Computed values

compound	symmetry	system	theory	result	experiment
intermetallic VAu₃	Pm-3m	parallel magnetic moments	r2SCAN	average volume per atom 17.1 Å3/atom	-
Cs₂LiCoC₆N₆	Fm-3m	-	DD-r2SCANH	calculated bandgap 9.28 eV	-
HfTaNbWSi2	Ama2	-	PET-MAD-S 1.6 (machine-learned potential)	arithmetic mean of the Voigt and Reuss shear moduli 102.7 GPa; aggregate Young's modulus Y (VRH) 258.9 GPa; largest normal-mode wavenumber at the simulation cell's Brillouin-zone center 402.6 cm^-1; total-energy difference E − E(ordered Cm) -0.729 meV per atom; νH 0.261; vL (polycrystal) 5.168 km s⁻¹	-
Lu2C3N6	C2/m	-	HSE06	average volume per atom 12.2 Å3/atom	Lu2C3N6 (R32): volume 15.16 Å³/atom (293 K, diffraction)
Na4Si3Ge	Pmm2	+0.5% biaxial strain in the (010) plane	PET-OMAD-S (machine-learned potential)	ΔE vs. the undeformed cell 0.293 meV per atom; direction-averaged in-plane stress σip (positive for tension) 0.398 GPa	-
Ni₂S₂ClI	Pmm2	-	rev-vdW-DF2	density 4.669 g cm⁻³; average nearest-neighbour interatomic distance 2.312 Å; lattice constant a 3.396 Å; lattice parameter b 4.678 Å; c 7.698 Å; average distance from the Ni site to its 6 nearest neighbors 2.351 Å	-
titanium gallium nitride Ti₂GaN	P6₃/mmc	uniaxially strained by +2.25% along [0001]	r2SCAN	average volume per atom 13.0 Å3/atom	-
Si₂Ge	P6₃/mmc	-	PBEsol	average volume per atom 15.9 Å3/atom	-
intermetallic Sc₂ZrIn	P4/mmm	-	HSE06	DOS within ~0.2 eV of EF 0.691 states/eV per atom; Fermi velocity averaged over the Fermi surface 4.119 10⁵ m/s; arithmetic mean of the Voigt and Reuss shear moduli 46.47 GPa; aggregate Young's modulus Y (VRH) 115.7 GPa; elastic modulus C11 141.1 GPa; elastic modulus C12 24.43 GPa	-
Zn2TeSO8	P-4m2	-	r2SCAN	electron band mass 0.54 m_e	-
Rb2Al2PbSn	P4mm	+4.5% shear strain between [110] and [001]	vdW-DF-C09	ΔE vs. the undeformed cell 1.796 meV per atom; τ 0.402 GPa	-
Nb3Ga2	P4/mbm	-	HSE03	DOS within ~0.2 eV of EF 0.347 states/eV per atom	-